compound & space group & case & measured & functional & remark & result \\
\hline
HfTa3Si4 & Pmm2 & at 10 GPa & - & DFT (PBE) & - & volume per atom 15.6 Å³ per atom \\
ordered Sn$_{0.625}$Si$_{0.375}$ & Cm & - & - & HSE06 hybrid DFT & - & calculated band-gap energy 0.17 eV \\
ordered Sc$_{0.5}$In$_{0.5}$N & R$\bar{3}$m & +1.6% (0001) biaxial strain, out-of-plane dimension fixed & - & DFT (PBEsol) & without LO-TO splitting & highest optical phonon frequency at Γ 556 cm^-1 \\
delafossite CuGaO2 & R-3m & - & volume 11.32 Å³/atom (diffraction) & SCAN & - & volume per atom 10.9 Å³ per atom \\